DFT results

Formula & Space group & Case & Method & Remark & Result & lab value \\
\hline
Co$_2$B (dicobalt boride) & I4/mcm & (101) face, 6.4 Å thin film & PBEsol & - & mean nearest-neighbour distance 2.031 Å; height difference between the highest and lowest nuclei in the film 5.150 Å; shortest interatomic distance d$_{min}$ 1.988 Å & - \\
K$_2$MoO$_4$ (dipotassium molybdate) & Fd-3m & substitutional vanadium on the molybdenum site, x_V = 25% & PBEsol & - & computed max. energy gap near E$_F$ 3.976 eV; computed energy gap between occupied and unoccupied states 0.000 eV & - \\
ordered Ge$_{0.5}$Si$_{2.5}$N$_4$ & Pm & neutral vacant nitrogen site ($\mathrm{Vac_{N}}$) (site 7 of 8), simulation box of 28 atoms & rVV10 & doubtful & cell spin magnetic moment 0.497 Bohr magnetons; largest local spin magnetic moment μ$_{spin}$ 0.063 Bohr magnetons & - \\
Zr2TiSnN4Cl4 & Fmm2 & sheet, 1 layer & r²SCAN+D3(BJ) & - & E$_{vac}$ − E$_{VBM}$ 6.8 eV & - \\
Pb$_4$SnSe$_5$ & I4/mmm & (100) face, 8.6 Å thin film & PBEsol & - & mean nearest-neighbour distance 2.838 Å; height difference between the highest and lowest nuclei in the film 6.440 Å; shortest interatomic distance d$_{min}$ 2.787 Å & - \\
SnGeSi8C10 & C222 & - & GFN1-xTB (tight binding) & doubtful & hole eff. mass (directional harmonic avg.) 0.709 m₀ & - \\
NaCrSe$_2$ & R-3m & - & r2SCAN & - & atomic volume 21 Å³ per atom & volume 20.34 Å³/atom (4 K, diffraction) \\
ordered Na$_{0.5}$Li$_{0.5}$Cl & R-3m & (11-20) face, 7.5 Å thin film & PET-OMAD-S (machine-learned potential) & - & surface energy 0.3 J/m^2 & - \\
PtNiTe$_2$ & R3m & - & PBE+D3(BJ) & - & density of electronic states g(E) within roughly 0.4 eV on either side of the Fermi level 0.510 states/eV per atom & - \\
ordered InSe$_{0.5}$S$_{0.5}$ & - & atomically thin sheet & HSEsol & - & computed max. energy gap near E$_F$ 2.210 eV; computed energy gap between occupied and unoccupied states 2.210 eV & - \\
SnSi$_{13}$ & R3 & neutral vacant silicon site ($\mathrm{Vac_{Si}}$) (site 1 of 5), simulation box of 42 atoms & LDA & doubtful & cell spin magnetic moment 0.251 Bohr magnetons; largest local spin magnetic moment μ$_{spin}$ 0.040 Bohr magnetons & - \\
Sn2SiGe3 & P3m1 & P substituting for Ge (next to 1 Si and 3 Sn), 1 in 12 & PBEsol & - & lattice parameter a 4.184 Å; c lattice constant 10.27 Å; avg. dopant–NN distance (4 neighbors) 2.530 Å; ΔV$_{atom}$/V$_{atom}$ -0.406 % & - \\
W$_2$MoSi$_6$ & Fmmm & substitutional niobium on the tungsten site ($\mathrm{Nb_{W}}$), substituted fraction x = 1/6 & r2SCAN & - & density of electronic states g(E) within roughly 0.4 eV on either side of the Fermi level 0.155 states/eV per atom & - \\
Fe$_3$Co$_4$Ni$_5$ & Pmmm & - & PET-OMat-S (machine-learned potential) & - & modulus of rigidity (Hill average) 88.30 GPa; Hill-averaged Young's modulus 228.1 GPa; Poisson's ratio ν$_H$ in the Hill approximation 0.291 & - \\
ordered InP$_{0.5}$Sb$_{0.5}$ & R3m & substitutional carbon on the phosphorus site ($\mathrm{C_{P}}$), x_C = 14.3% & PBE & - & density of electronic states g(E) within roughly 0.4 eV on either side of the Fermi level 0.140 states/eV per atom & - \\
ordered Hf$_{0.5}$Ti$_{0.5}$O$_2$ & P2$_1$/m & (010) face, 7.3 Å thin film & LAK & - & electron affinity 3.8 eV & - \\